Computed values

r2SCAN+SOC predicts that intermetallic ZrNb2 [Fmmm] has a calculated band gap of 0.00 eV. GGA-PBE predicts that hafnium tungsten antimonide (Hf3W3Sb2) [R32] has a calculated band gap of 0.00 eV. Experimentally, bulk TiO2 (phase not stated) has a band gap of 3.0 eV (298 K). DFT-LDA predicts that the (10-11) titanium dioxide surface [P3221] (3.9 Å film) has a calculated band gap of 3.43 eV. GGA-PBEsol predicts that lutetium gallium oxide (LuGaO3) [R3c] has a calculated band gap of 3.56 eV. HSE03 gives yttrium gallium aluminum nitride (YGa2AlN4) [P2/m] a calculated band gap of 1.87 eV. When bulk MoO3 (orthorhombic alpha-MoO3, Pnma) is measured, the band gap is 3.2 eV. PBE0@PBE predicts that a sheet of MoO3-II [P21/m] (1 layer) has a calculated band gap of 3.93 eV. HSEsol gives K3AgSe2O8 [P-3m1] a calculated band gap of 3.74 eV. HSE06@PBE gives HfO8Si2Zr [I-4m2] a calculated band gap of 7.12 eV. Experiment gives bulk BP (phase not stated) a band gap of 2.1 eV (indirect, approximate). WC gives the (10-10) wurtzite boron phosphide surface (5.5 Å film) a calculated band gap of 0.95 eV. GGA-PBEsol gives Ge2N4Sn [P21/m] a calculated band gap of 1.13 eV. HSE predicts that the (11-20) face of magnesium cadmium selenide (MgCdSe2) [R3m] (8.5 Å film) has a calculated band gap of 2.95 eV. WC predicts that the (11-20) surface of TiMoC2 [R-3m] (9.1 Å film) has a calculated band gap of 0.00 eV. GGA-PBEsol gives the (010) As2GaIn2P surface [Cm] (8.3 Å film) a calculated band gap of 1.13 eV. GGA-PBE gives the (100) surface of SnGe4Si [Imm2] (6.1 Å film, hydrogen-capped) a calculated band gap of 1.07 eV. r²SCAN predicts that barium lead titanium oxide (Ba3PbTi4O12) [I4mm] has a calculated band gap of 2.40 eV. HSE06@PBE gives the (110) face of strontiofluorite (strontium fluoride) (10.4 Å film) a calculated band gap of 7.42 eV. r2SCAN+rVV10 predicts that Ni6AuCu2Sn3 [P-3m1] has a calculated band gap of 0.00 eV. WC gives Cd4S2TeSe [Pm] a calculated band gap of 0.33 eV. HSE06@PBE predicts that the (11-20) face of lithium niobium sulfide (LiNbS3) [R-3] (6.1 Å film) has a calculated band gap of 2.05 eV. In the lab, Al0.5In0.5N (alloy, wurtzite, P63mc) shows an optical gap of 2.56 eV (film, sputtered on sapphire, degenerate n-type 10^20-10^21 cm-3, Burstein-Moss shifted). PBE+D3 gives the (010) face of indium aluminum nitride (InAlN2) [Pna21] (16.6 Å film) a calculated band gap of 1.42 eV. In the lab, Mo0.5W0.5Se2 (monolayer, P63/mmc) shows an optical gap of 1.57 eV (monolayer, 300 K, photoluminescence). HSE06@PBE gives an ultrathin sheet of tungsten molybdenum selenide (WMoSe4) [Pmma] (1 layer) a calculated band gap of 2.01 eV. vdW-DF-cx gives zirconium titanium nitride (ZrTiN2) [P-6m2] a calculated band gap of 0.00 eV. HSE06@PBE predicts that the (110) thortveitite-type magnesium pyroarsenate surface [C2/m] (5.1 Å film) (remark: doubtful: the cells may differ in a second way, such as a distortion that only some of them made, so their differences needn't come from the stated change) has a calculated band gap of 5.36 eV. revTPSS predicts that GeHfO8Zr2 [P-42m] has a calculated band gap of 3.89 eV. Measurements on TiZrO4 (alloy, Pbcn) find a band gap of 3.65 eV (diffuse reflectance at room temperature). PBEsol0 gives titanium zirconium oxide (TiZrO4) [P4/nbm] a calculated band gap of 5.25 eV. r²SCAN predicts that the (0001) intermetallic Fe3Sn surface [P63/mmc] (8.5 Å film) has a calculated band gap of 0.00 eV. r2SCAN+D3(BJ) predicts that AlAsIn5NSb4 [Pm] has a calculated band gap of 0.00 eV. Measurements on CdTe (P63mc) find a band gap of 1.47 eV (film, UV-Vis absorption). HSE06@PBE predicts that the (11-20) surface of wurtzite CdTe [P63mc] (6.9 Å film) has a calculated band gap of 2.54 eV. When bulk Ba2N (R-3m) is measured, the band gap is 0 eV (metallic, no gap). r2SCAN+D3(BJ)+SOC gives the (11-20) dibarium nitride surface [R-3m] (10.1 Å film) a calculated band gap of 0.00 eV. r²SCAN predicts that the (100) MoSi2-type CuHf2 surface (4.7 Å film) has a calculated band gap of 0.00 eV. Measurements on bulk MgSe (zincblende, F-43m) find a band gap of 4.0 eV. HSE06@PBE predicts that the (10-10) surface of wurtzite MgSe [P63mc] (11.0 Å film) has a calculated band gap of 3.59 eV. HSE06@PBE predicts that the (010) Ge2N4Si surface [P21/m] (6.1 Å film) has a calculated band gap of 2.50 eV.